crystal & symmetry & system & method & remark & result & measured \\
\hline
orthorhombic Nb$_{3}$Ru & Cmcm & +1% biaxial strain in the (001) plane & WC & - & average DOS within approximately ±0.2 eV of the Fermi level 0.615 states/eV per atom & - \\
rhombohedral CsNa$_{2}$As & R3m & - & PBEsol+D3 & - & average DOS within approximately ±0.2 eV of the Fermi level 0.231 states/eV per atom; mean Fermi speed 1.278 10⁵ m/s; E − E(Pmmn) 41.41 meV atom⁻¹ & - \\
PbO2 & I41/amd & - & WC & - & average DOS within approximately ±0.2 eV of the Fermi level 0.546 states/eV per atom & - \\
orthorhombic TaVGe & Imma & -2.4% uniaxial strain along [100] & DFT-HSE06 & - & average DOS within approximately ±0.2 eV of the Fermi level 0.416 states/eV per atom; elastic strain energy 8.758 meV atom⁻¹; stress along the uniaxial loading direction (positive for tension) -7.561 GPa & - \\
trigonal TiZrTaSe$_{6}$ & P3m1 & - & r²SCAN+rVV10 & - & average DOS within approximately ±0.2 eV of the Fermi level 0.364 states/eV per atom; VRH shear modulus G 26.48 GPa; Young's modulus (Voigt–Reuss–Hill average) 64.41 GPa; C$_{11}$ 123.9 GPa; C$_{12}$ 27.89 GPa; C$_{13}$ 10.82 GPa & - \\
Mn$_{2}$AlB$_{2}$ MAB phase & - & - & HISS & - & average DOS within approximately ±0.2 eV of the Fermi level 0.223 states/eV per atom; spin polarization near the Fermi level -34.76 %; largest single-site spin moment (m$_{max}$) 1.031 μ_B & ordered moment 0.71 μB (for Mn, 1.6 K, neutron powder diffraction) \\
MgTi3C & Pm-3m & - & DFT-PBEsol & - & average DOS within approximately ±0.2 eV of the Fermi level 0.592 states/eV per atom & - \\
monoclinic Na$_{6}$CdSn$_{2}$ & C2/m & - & DFT-PBEsol & - & average DOS within approximately ±0.2 eV of the Fermi level 0.150 states/eV per atom & - \\
Sb4AlP5 & I-4m2 & on the lattice of In4AlP5 & DFT-r2SCAN & - & average DOS within approximately ±0.2 eV of the Fermi level 0.441 states/eV per atom & - \\
cubic PuCo$_{3}$C & Pm$\bar{3}$m & - & PBEsol+SOC & doubtful & average DOS within approximately ±0.2 eV of the Fermi level 2.293 states/eV per atom; largest single-site spin moment (m$_{max}$) 0.015 μ_B & - \\
B2 AgCd & - & +0.75% biaxial strain in the (001) plane & SCAN & - & average DOS within approximately ±0.2 eV of the Fermi level 0.247 states/eV per atom; mean Fermi speed 15.71 10⁵ m/s; elastic strain energy 0.583 meV atom⁻¹; average in-plane normal stress (+ tensile, − compressive) 0.596 GPa & - \\
orthorhombic TiFe$_{2}$B$_{4}$ & Immm & on the lattice of TiIr2B4 & DFT-r2SCAN & doubtful & average DOS within approximately ±0.2 eV of the Fermi level 0.340 states/eV per atom & - \\
rhombohedral Ge$_{6}$Si$_{3}$C & R3m & -1.2% biaxial strain in the (0001) plane & vdW-DF & - & average DOS within approximately ±0.2 eV of the Fermi level 0.052 states/eV per atom & - \\
tetragonal ordered ScCuGe$_{0.5}$Si$_{0.5}$Sb & P$\bar{4}$m2 & - & r²SCAN+SOC & - & average DOS within approximately ±0.2 eV of the Fermi level 0.441 states/eV per atom & - \\
trigonal MoHf$_{2}$Se$_{3}$Te$_{3}$ & P3m1 & - & vdW-DF-cx & - & average DOS within approximately ±0.2 eV of the Fermi level 0.294 states/eV per atom & - \\
Ni2CuSn & Amm2 & on the lattice of Ni2AgSn & vdW-DF-cx & - & average DOS within approximately ±0.2 eV of the Fermi level 0.742 states/eV per atom & - \\
rhombohedral Nb$_{3}$Sb$_{2}$ & R$\bar{3}$m & at 1 GPa & DFT (LDA) & - & average DOS within approximately ±0.2 eV of the Fermi level 0.695 states/eV per atom & - \\
tetragonal Mg$_{3}$La$_{4}$Ge & P4/mmm & - & HSE12s & - & average DOS within approximately ±0.2 eV of the Fermi level 0.762 states/eV per atom & - \\
Ag2Ir4MoTi & P-4m2, No. 115 & - & r²SCAN+rVV10 & - & average DOS within approximately ±0.2 eV of the Fermi level 0.608 states/eV per atom & - \\
tetragonal CrPd$_{3}$ & I4/mmm & -2.4% biaxial strain in the (001) plane & WC & - & average DOS within approximately ±0.2 eV of the Fermi level 1.252 states/eV per atom; spin polarization near the Fermi level 55.67 %; largest single-site spin moment (m$_{max}$) 2.583 μ_B & - \\
orthorhombic CaYCu$_{2}$Ga & Imm2 & - & DFT-r2SCAN & - & average DOS within approximately ±0.2 eV of the Fermi level 0.433 states/eV per atom; VRH shear modulus G 32.88 GPa; Young's modulus (Voigt–Reuss–Hill average) 85.45 GPa; Poisson's ratio (Voigt–Reuss–Hill average) 0.299; aggregate compressional wave velocity V$_{P}$ 4.583 km/s; v$_{t}$ (polycrystal) 2.453 km/s & - \\
tetragonal LaMn$_{2}$GeSi & I4mm & +1% biaxial strain in the (001) plane & MS-PBEl & - & average DOS within approximately ±0.2 eV of the Fermi level 0.618 states/eV per atom; spin polarization near the Fermi level -47.98 %; largest single-site spin moment (m$_{max}$) 2.376 μ_B; elastic strain energy 2.021 meV atom⁻¹; average in-plane normal stress (+ tensile, − compressive) 2.035 GPa & - \\
rhombohedral Au$_{2}$NiSn & R3m & - & DFT-HSE06 & - & average DOS within approximately ±0.2 eV of the Fermi level 0.379 states/eV per atom; mean Fermi speed 8.666 10⁵ m/s & - \\
tetragonal CdSc$_{2}$Zr & P4/mmm & - & N12 & - & average DOS within approximately ±0.2 eV of the Fermi level 1.116 states/eV per atom & - \\
hexagonal Ti$_{2}$S & P6$_{3}$/mmc & - & DFT-r2SCAN & - & average DOS within approximately ±0.2 eV of the Fermi level 0.691 states/eV per atom & - \\
cubic LaN & Fm$\bar{3}$m & on the lattice of ThN & AM05 & - & average DOS within approximately ±0.2 eV of the Fermi level 0.192 states/eV per atom; mean Fermi speed 3.688 10⁵ m/s & - \\
tetragonal LiTiPb$_{2}$O$_{6}$ & I4/m & - & r²SCAN+SOC & - & average DOS within approximately ±0.2 eV of the Fermi level 0.301 states/eV per atom & - \\
Pt2Si3 & P63/mmc & - & DFT (LDA) & - & average DOS within approximately ±0.2 eV of the Fermi level 0.292 states/eV per atom & - \\
In4AlPSb4 & R3m & - & SCAN+rVV10 & - & average DOS within approximately ±0.2 eV of the Fermi level 0.035 states/eV per atom & - \\
hexagonal U$_{3}$Ru$_{2}$NiAl$_{3}$ & P$\bar{6}$2m & - & DFT-r2SCAN & - & average DOS within approximately ±0.2 eV of the Fermi level 1.147 states/eV per atom; spin polarization near the Fermi level 45.47 %; largest single-site spin moment (m$_{max}$) 1.903 μ_B & - \\
monoclinic ScCrW$_{4}$ & Cm & at 1.5 GPa & r²SCAN+rVV10 & - & average DOS within approximately ±0.2 eV of the Fermi level 0.673 states/eV per atom & - \\
Mn2S3 & R-3c & at 3 GPa & DFT-PBEsol & - & average DOS within approximately ±0.2 eV of the Fermi level 0.589 states/eV per atom; largest single-site spin moment (m$_{max}$) 1.913 μ_B & - \\